Computed values

tetragonal K2AlF5 (potassium pentafluoroaluminate) (P4/mmm, #123) | HSE | mean atomic volume: 16.6 A^3/atom [measured: volume = 16.45 Å³/atom (diffraction)]
L12 FePt3 (Pm-3m), +1.6% biaxial strain in the (001) plane, other dimensions held | r²SCAN (remark: not the ground state) | net magnetization: 1.20 μ_B/atom [measured: unstrained FePt3 (disordered, Fm-3m): saturation moment per atom = 1 μB (disordered by plastic deformation, 24.9 at.% Fe)]
hexagonal Sr2Zn3Al (P-6m2, #187) | MACE-MPA-0 (machine-learned potential) | Voigt–Reuss–Hill shear modulus: 19.88 GPa | modulus of elasticity (Hill average): 50.01 GPa | stiffness matrix element C11: 74.56 GPa | stiffness matrix element C12: 27.02 GPa | stiffness matrix element C13: 26.09 GPa | stiffness matrix element C33: 32.33 GPa
tetragonal Pd3Cu (P4/mmm, #123) | OFR2 | mean density of states in a window of roughly ±0.4 eV centred on EF: 1.362 states/eV per atom
tetragonal NbNi2Al3 (P4/mmm, #123) | HSE | mean density of states in a window of roughly ±0.2 eV centred on EF: 0.282 states/eV per atom
trigonal Sr3ZrAl2O9 (P-3m1, #164) | optB88-vdW | mean atomic volume: 12.3 A^3/atom
orthorhombic LaZnSi (Imma, #74) | r²SCAN | formation energy: -0.64 eV atom⁻¹
trigonal Pd2In3 (P-3m1, #164) | N12 | mean density of states in a window of roughly ±0.2 eV centred on EF: 0.305 states/eV per atom
Sr3Al2As3P (C2), -1.2% uniaxial strain along [100] | r²SCAN | energy relative to the unstrained structure: 0.981 meV/atom | uniaxial stress (+ tensile, − compressive): -0.988 GPa
rhombohedral CsTlBa2Br6 (R3, #146) | r²SCAN | total (electronic + ionic) dielectric constant: 7.3
orthorhombic Ti2WPd3Ge3 (Amm2, #38) | GGA-PBEsol | elastic Debye temperature θD: 379.8 K
monoclinic BiSb3Se6 (Cm, #8) | rVV10 | mean atomic volume: 29.3 A^3/atom
monoclinic La4Te2Se2HF3 (Cm, #8) | HSE | D_calc: 6.353 g/cm^3 | mean distance to the closest neighbouring atom: 2.692 Å | lattice parameter a: 18.85 Å | b lattice parameter: 4.219 Å | cell parameter along the c axis: 7.324 Å | cell angle beta (conventional cell): 112.8 degrees
CrMn2Ga (Fm-3m), -1.2% biaxial strain in the (001) plane | r2SCAN+SOC (remark: doubtful: the run may have ended in a false, metastable or unconverged electronic or spin state) | net magnetization: 2.89 μ_B/atom
CeNI (P4/nmm) | vdW-DF2 | mean atomic volume: 27.4 A^3/atom
Ba2CN2F2 (P-3m1) | GGA-PBEsol | Voigt–Reuss–Hill shear modulus: 10.76 GPa | modulus of elasticity (Hill average): 30.34 GPa | stiffness matrix element C11: 83.11 GPa | stiffness matrix element C12: 40.11 GPa | stiffness matrix element C13: 42.97 GPa
trigonal HfVI6 (P-31m, #162) | rVV10 (remark: not the ground state) | net magnetization: 0.37 μ_B/atom
orthorhombic BaTcN3 (Cmcm, #63) | HSE | formation energy: -0.31 eV atom⁻¹
Mn2Ge (P63/mmc), +3% shear strain between [0001] and [11-20] | r²SCAN | net magnetization: 2.14 μ_B/atom
orthorhombic Y2IrSi (Amm2, #38), +1% [001] uniaxial strain | HSE | lowest optical phonon frequency at Γ (imaginary shown as negative): 90.83 cm^-1
monoclinic MgGeP2O8 (C2/m, #12) | r²SCAN | lattice parameter a: 7.676 Å | b lattice parameter: 5.141 Å | cell parameter along the c axis: 6.362 Å | D_calc: 3.795 g/cm^3 | mean distance to the closest neighbouring atom: 1.591 Å | cell angle beta (conventional cell): 91.11 degrees
triclinic InBr2I (P-1, #2), pressurized to 2 GPa | HSE06+D3(BJ) | lowest optical phonon frequency at Γ (imaginary shown as negative): 41.64 cm^-1
ReTe2 (P-6m2) | r2SCAN+rVV10 | D_calc: 8.918 g/cm^3 | mean distance to the closest neighbouring atom: 2.686 Å | lattice parameter a: 3.683 Å | cell parameter along the c axis: 20.99 Å | mean Re-site bond distance (CN = 6): 2.686 Å [measured: ReTe2 (orthorhombic, Pbca): density = 9.712 g/cm³ (X-ray density)]
Hf5Ga2C3 (R-3m) | r²SCAN | lattice parameter a: 3.287 Å | cell parameter along the c axis: 49.67 Å | D_calc: 11.45 g/cm^3 | mean distance to the closest neighbouring atom: 2.393 Å | shortest bond length from C to its first coordination sphere: 2.229 Å | maximum first-shell C–neighbour separation r_max: 2.351 Å
rhombohedral In3GaSe2S2 (R3m, #160), +3% [11-20] uniaxial strain | r2SCAN+D3(BJ) | lowest optical phonon frequency at Γ (imaginary shown as negative): 17.90 cm^-1
Nb2Al3 (P4/m), on the lattice of Zr2Al3 | r²SCAN | electrical resistivity at 300 K: 49.8 μΩ-cm
Cu2CoCrO4 (C2/m), +1.2% biaxial strain in the (001) plane | GGA-PBEsol | maximum zone-centre phonon frequency ω_max of the modelled cell: 716.9 cm^-1 | maximum local spin moment: 2.384 μ_B | energy relative to the unstrained structure: 2.143 meV/atom | half-trace of the in-plane stress tensor (compression negative): 2.814 GPa
monoclinic HfSe2 (hafnium diselenide) (P21/c, #14) | SevenNet-0+D3(BJ) (machine-learned potential) | formation energy: -1.25 eV atom⁻¹
rhombohedral SrCoF6 (R-3m, #166) | PET-OMat-S (machine-learned potential) (remark: without LO-TO splitting) | highest optical phonon frequency at Γ: 581 cm^-1
tetragonal K2ZnCl4 (potassium zinc chloride) (I4/mmm, #139) | PET-OMat-S (machine-learned potential) | lowest optical phonon frequency at Γ (imaginary shown as negative): 48.11 cm^-1
orthorhombic MgPt2Ni (Cmmm, #65), under +2.25% shear between [010] and [100] | MACE-MPA-0 (machine-learned potential) | energy relative to the unstrained structure: 2.156 meV/atom | shear stress τ: 2.130 GPa
cubic LiTaF6 (lithium hexafluorotantalate) (Fm-3m, #225), lattice parameters set to LiVF6 values | r2SCAN+D3(BJ)-ATM | lowest optical phonon frequency at Γ (imaginary shown as negative): -97.72 cm^-1 | one-third of the trace of the high-frequency dielectric tensor: 2.087 | isotropically averaged refractive index n(λ → ∞): 1.445 | extraordinary minus ordinary refractive index: 0.000